formula; space group; case; functional; remark; result; experimental value
Fr2NaAsBr6; Fm-3m; (110) surface, 7.8 Å film; HSE06; -; computed band-gap energy 3.8 eV; -
ScPtGa; Pnma; (010) surface, 6.5 Å film; r2SCAN+SOC; -; workfunction 4.3 eV; -
Br2 H2 O1 S1 Zr2; Pm; -; rMS-RPBEl; -; computed band-gap energy 2.6 eV; -
Ga1 Ru1 V1; I4mm; (110)-oriented surface, film 10.6 angstroms in thickness; LDA; -; workfunction 4.9 eV; -
6R-tantalum diselenide; -; I_Se (site 3 of 4), 1 out of 16; rev-vdW-DF2; -; density of states within about 0.4 eV of the Fermi energy 0.463 states/eV per atom; -
Mo2 S1 Se2 Te1; C2/m; 2D slab, thickness of 2 layers; r2SCAN; -; E_vac − E_CBM 4.6 eV; -
O5 Pb1 Ti2; Pmmn; (100)-oriented surface, film 7.4 angstroms in thickness; PBEsol; -; surface energy γ 0.7 J/m^2; -
Al1 Ga1 Se4 Sr1; P4/nbm; -; r2SCAN+D3(BJ)-ATM; -; formation energy per atom -1.4 eV atom⁻¹; -
Ge4 Pt4 Y3; C2/m; neutral Yᵢ, 33 atoms per supercell, pure elements as reference; r2SCAN; -; formation energy E_f 2.3 eV; -
PdAu3Cu2In3; P-62m; (10-10) surface, 13.2 Å film; r2SCAN+SOC; doubtful; density of states within about 0.2 eV of the Fermi energy 0.311 states/eV per atom; -
Mg2 Pt1 Si1 Sr1; I4mm; (100)-oriented surface, film 4.4 angstroms in thickness; r2SCAN; -; "mean nearest-neighbour distance 2.574 angstrom; distance between the top and bottom atomic planes of the slab 3.324 angstrom; minimum interatomic distance 2.299 angstrom"; -
Cu2ZnSiSe4; Pmn21; B substituting for Zn, 1 in 4; PBEsol; -; substitution energy E_sub 2.9 eV; -
Sr2Ni3; Immm; (100) surface, 8.4 Å film; PBEsol; -; surface energy γ 1.0 J/m^2; -
C6 Ge1 Si5 Sn2; P1; neutral Si_Sn (next to 2 C), 28 atoms per supercell, pure elements as reference; PBEsol; -; formation energy E_f -1.6 eV; -
CdSn2S3; Imm2; sheet, 1 layer; r2SCAN+rVV10; doubtful: it relaxed to a cell whose proportions differ from the given one's by over 8%; ionization potential 5.0 eV; -
Fr4RbBr5; Immm; (100) surface, 10.2 Å film; HISS; -; E_vac − E_CBM 1.4 eV; -
Y3PtPd2In3; P-62m; -; GAM; -; density of states within about 0.2 eV of the Fermi energy 0.708 states/eV per atom; -
double perovskite Ba₂LuSbO₆; -; neutral Va_Sb, 40-atom host supercell; PBEsol; doubtful; "cell spin magnetic moment 0.185 μ_B; maximum spin magnetic moment on a single atom 0.030 μ_B"; -
Al2 La1 Si2; P-3m1; neutral Nᵢ, 45-atom host supercell; LDA; -; density of states within about 0.4 eV of the Fermi energy 0.316 states/eV per atom; -
Co1 Mo15; Pm-3m; -; PBEsol; -; "density of states within about 0.4 eV of the Fermi energy 0.810 states/eV per atom; electron spin polarization in an energy window around EF -3.81 %; maximum spin magnetic moment on a single atom 1.299 μ_B"; -
Au2 Ca2 Zn1; P4/mbm; (100)-oriented surface, film 3.7 angstroms in thickness; PBEsol; -; workfunction 2.9 eV; -
TiAu2Zn2; Cmcm; neutral Ti-on-Au antisite (next to 2 Au, 2 Ti and 8 Zn), 30-atom cell, from the pure elements; MS0; doubtful: it includes the strain energy of another functional's geometry; formation energy E_f 0.7 eV; -
copper(II) tungstate; P2₁/c; -; PBEsol; "not the ground state; doubtful: the moment doesn't fit the electron count, so bands are partly filled on this k-mesh"; "density of states within about 0.4 eV of the Fermi energy 0.278 states/eV per atom; electron spin polarization in an energy window around EF -27.50 %; maximum spin magnetic moment on a single atom 0.541 μ_B"; CuWO4 (P-1): ordered moment 0.67 μB (for Cu)
ordered Sc₃Ga₀.₂₅Al₀.₇₅; P4/mmm; neutral Va_Al (site 2 of 2), 32 atoms per supercell, pure elements as reference; HSE06; doubtful: it includes the strain energy of another functional's geometry; formation energy E_f 3.8 eV; -